Simulation summary

Formula, Space group, System, Theory, Remark, Result, observed
MoS6Se2W3, "Cm, #8", "sheet, 1L", PBE+D3(BJ), -, hole mass (harmonic mean over directions) 0.478 m_e, -
TaMoC2, P-6m2, "(11-20) surface, 4.4 Å film", r2SCAN, -, surface energy 3.2 J/m2, -
graphite (C), "P63/mmc, #194", "sheet, 1L", LDA, -, work function 4.5 eV, "C (graphene, P63/mmc): work function 4.34 eV (monolayer, film)"
Cd2Hg3MgS6, "Cm, #8", -, PET-OMAD-S (machine-learned potential), -, transverse speed of sound in a polycrystal 1.638 km/s; elastic Debye temperature 189.2 K, -
SSeTe2Zr2, "P3m1, #156", "As at the Te position (site 1 of 2), substituted fraction x = 1/8", PET-OMat-S (machine-learned potential), doubtful: it includes the strain energy of another functional's geometry, substitution energy 0.7 eV, -
CNNbTi (11-20) surface, "R3m, #160", d_slab = 7.7 Å, PBEsol, -, work function 3.6 eV, -
GaNiTi (10-10) surface, "P-62m, #189", d_slab = 5.8 Å, PET-OMat-S (machine-learned potential), -, surface energy 2.1 J/m2, -
LiNa2O6Rh3, "C2/m, #12", "neutral Na vacancy, pure-element reservoirs, 36-atom supercell", PBE, -, defect formation energy 1.9 eV, -
O4VW (010) surface, "Cmmm, #65", d_slab = 13.5 Å, LDA, -, work function 5.8 eV, -
AsIn5P4 (100) surface, "Imm2, #44", d_slab = 6.4 Å, PBE, -, surface energy 0.6 J/m2, -
NbO4Y, "P21, #4", -, PBEsol, -, lattice constant a 5.158 Å; lattice constant b 5.177 Å; lattice constant c 5.333 Å; density 5.788 g/cm³; mean distance to the nearest neighbour 2.016 Å; β of the conventional cell 98.01 °, NbO4Y (C2/c): density 5.52 g/cm³
O2Si (110) surface, "I-4, #82", d_slab = 18.8 Å, PBEsol, -, ionization energy 8.1 eV, O2Si (amorphous): ionisation energy 9.4 eV
LaRu2Cd2B, P4/mmm, "Ir substituting for Ru, 1 in 8", MACE-MPA-0 (machine-learned potential), -, substitution energy -1.2 eV, -
HfO4Ti, "P21/m, #11", -, PBE, -, lattice constant a 6.046 Å; lattice constant b 3.634 Å; lattice constant c 6.972 Å; density 6.790 g/cm³; mean distance to the nearest neighbour 1.913 Å; β of the conventional cell 112.0 °, HfO4Ti (Pbcn): density 7.21 g/cm³
monoclinic CuF2 (010) surface, -, d_slab = 11.6 Å, PBE, -, calculated band gap 0.0 eV, -
hexagonal GaInO3 (10-10) surface, -, d_slab = 11.4 Å, SevenNet-0 (machine-learned potential), -, surface energy 0.8 J/m2, -
β′-AuZn, -, -, r2SCAN, -, lattice constant a 3.151 Å, "a = 3.151 Å (single crystal, 286 K, X-ray diffraction)"
Na2OSb2Ti2, "I4/mmm, #139", "neutral native Sb interstitial, 35-atom host supercell", r2SCAN+rVV10, -, density of states within about 0.4 eV of the Fermi level 0.401 states/eV per atom, -
ilmenite CdO3Sn (11-20) surface, "R-3, #148", d_slab = 8.2 Å, r2SCAN, -, mean distance to the nearest neighbour 2.059 Å; distance between the film's outermost nuclei 7.341 Å; shortest distance between two atoms 1.983 Å, -
bronze-phase O2Ti, -, -, r2SCAN, -, volume 12 Å³/atom, O2Ti (P42/mnm): volume 10.41 Å³/atom (diffraction)
S6Sn2V, "C2/m, #12", "sheet, 2-layer stack", PBE+D3(BJ), -, cleavage energy 0.4 J/m2, -
Na3O3Sb, "I-43m, #217", "P at the O position, substituted fraction x = 1/12", PBEsol, -, lattice constant a 9.655 Å; mean distance from the doped site to its nearest neighbour 2.435 Å; change in volume per atom 4.535 %, -
HfN3TiZr, "P3m1, #156", -, PET-MAD-S 1.6 (machine-learned potential), -, elastic constant C44 177.2 GPa; Poisson's ratio (Hill average) 0.238, -
hexagonal Cl3Gd (0001) surface, -, d_slab = 4.1 Å, PBE, -, ionization energy 8.1 eV, -
cubic KO3Ta, -, -, PBE, -, calculated widest gap near the Fermi level 2.160 eV; calculated gap between filled and empty levels 2.160 eV, band gap 3.5 eV (perovskite)
BaLi2O7Ta2, "I4/mmm, #139", "neutral native Ta interstitial, pure-element reservoirs, 24-atom supercell", PET-OMat-S (machine-learned potential), -, defect formation energy 3.0 eV, -
B4HfMg, "Pmmm, #47", "Ag at the Mg position, substituted fraction x = 1/4", PBE, doubtful: it includes the strain energy of another functional's geometry, substitution energy 2.2 eV, -
GaInSeTe, -, "neutral Se-on-Te antisite in a sheet, 36-atom host supercell", r2SCAN+rVV10, doubtful, electron affinity 4.4 eV, -
O8ScSi2Ta, "I-4m2, #119", "Sb at the Si position (site 2 of 2), substituted fraction x = 1/6", r2SCAN, -, calculated widest gap near the Fermi level 2.883 eV; calculated gap between filled and empty levels 0.492 eV, -
GeO4Si, "F222, #22", -, PBEsol, doubtful: it includes the strain energy of another functional's geometry, energy of formation -2.2 eV/atom, -
P2-NaCoO2, P63/mmc, "Pt substituting for Co, 1 in 8", PW91, doubtful: it includes the strain energy of another functional's geometry, substitution energy 2.9 eV, -
NbMoSe4, P-3m1, "Ta substituting for Nb, 16.7% Ta", LDA, doubtful, density of states within about 0.4 eV of the Fermi level 0.384 states/eV per atom, -